Calculated properties

The (010) surface of ScBi3Se6 [P21/m] (8.0 Å film) was studied in HISS+SOC, where its ionization energy equals 5.9 eV. Within PBEsol, As substituting for Ge in BaRh2Ge2 [I4/mmm] (25% As) is found to have an electronic density of states near the Fermi level (within about 0.4 eV) of 0.442 states/eV per atom. Cl substituting for O (next to 4 Ba and 2 La) in Ba3LaO4 [P-1] (1 in 16) was studied in HSE06, where its electronic density of states near the Fermi level (within about 0.4 eV) equals 0.238 states/eV per atom. Within r2SCAN, a (100)-oriented Fr2RbNbTe4 surface [I-42m] (9.2 Å thin film) (remark: doubtful: the cells may differ in a second way, such as a distortion that only some of them made, so their differences needn't come from the stated change) is found to have an EA of 3.4 eV. A N-for-S substitution (N_S) (site 1 of 6) in TaW2S6 [Cm] (substituted fraction x = 1/30) was studied in rVV10, where its ΔE_sub equals 1.6 eV. Within PBEsol, neutral interstitial O (O_i) in BaYCuNiO5 [P4mm] (36-atom cell, μ_i = μ_i(pure element)) is found to have a ΔE_f of -0.4 eV. Mg2PN3 [Cmc21] was studied in HSE06, where its calculated largest energy gap near the Fermi level equals 5.082 eV and its calculated E_LUMO − E_HOMO equals 5.082 eV. Measurements on it find a band gap of 5.0 eV (powder, diffuse reflectance). Ti4Pt3NiGe4 [Amm2] was studied in r2SCAN, where its calculated largest energy gap near the Fermi level equals 0.868 eV and its calculated E_LUMO − E_HOMO equals 0.868 eV.